AlSe4W in C2/m; DFT-r2SCAN; Hill shear modulus: 37.14 GPa; modulus of elasticity (Hill average): 91.22 GPa; polycrystalline Poisson's ratio ν (Hill average): 0.228; speed of sound (longitudinal, polycrystalline): 3.966 km s⁻¹; shear sound speed (polycrystalline): 2.354 km s⁻¹; θ_D from elastic constants: 278.0 K
Nb4Ta4Ti in Fmmm; PET-MAD-S 1.6 (machine-learned potential); Hill shear modulus: 18.27 GPa; modulus of elasticity (Hill average): 52.17 GPa; maximum phonon frequency at Γ (simulation cell): 186.3 cm-1; mixing enthalpy with respect to Fmmm Ta5Nb4 and Fmmm Ti5Nb4: -5.544 meV atom⁻¹; polycrystalline Poisson's ratio ν (Hill average): 0.428; speed of sound (longitudinal, polycrystalline): 3.520 km s⁻¹
SnO2 in Fd-3m; DFT (LDA); Hill shear modulus: 55.67 GPa; modulus of elasticity (Hill average): 138.5 GPa; C11: 140.2 GPa; C12: 65.38 GPa; C44: 72.70 GPa; polycrystalline Poisson's ratio ν (Hill average): 0.244 [measured: SnO2 (P42/mnm): shear modulus 101.8 GPa (single crystal, average of measured elastic constants), Young's modulus 263 GPa (298 K), Poisson's ratio 0.291 (polycrystal, 293 K)]
Cs4S3Se2Te in P1; MACE-MPA-0 (machine-learned potential); Hill shear modulus: 4.92 GPa; modulus of elasticity (Hill average): 12.94 GPa; maximum phonon frequency at Γ (simulation cell): 347.7 cm-1; mixing enthalpy with respect to Cmc21 Cs2SeS2 and Cmc21 Cs2SeTe2: 7.453 meV atom⁻¹; polycrystalline Poisson's ratio ν (Hill average): 0.316; speed of sound (longitudinal, polycrystalline): 2.206 km s⁻¹